First-principles data

LDA predicts that Pb2ZrSnO6 (I4mm) has a theoretical band gap Eg of 2.31 eV. GW (G0W0 from PBE) gives AlInPSb (Pmm2) a theoretical band gap Eg of 0.70 eV. PW91 gives YRu3AlSi (P63/mmc) a theoretical band gap Eg of 0.00 eV. HSE06@PBE gives Al2In2P3Sb (Cmm2) (P2-type ordering) a theoretical band gap Eg of 1.01 eV. rev-vdW-DF2 predicts that Pt (Fm-3m) (at 16 GPa) has a theoretical band gap Eg of 0.00 eV. In experiments on Pt (Fm-3m) at ambient pressure, the band gap is 0 eV (a metal, no gap). r2SCAN0 gives ZnLiN (F-43m) a theoretical band gap Eg of 3.17 eV. Experimentally, it has a band gap of 1.98 eV (photoacoustic spectroscopy). WC gives TiWSi4 (F222) a theoretical band gap Eg of 0.00 eV. HSE06 predicts that ThTi2O6 (C2/c) has a theoretical band gap Eg of 4.91 eV.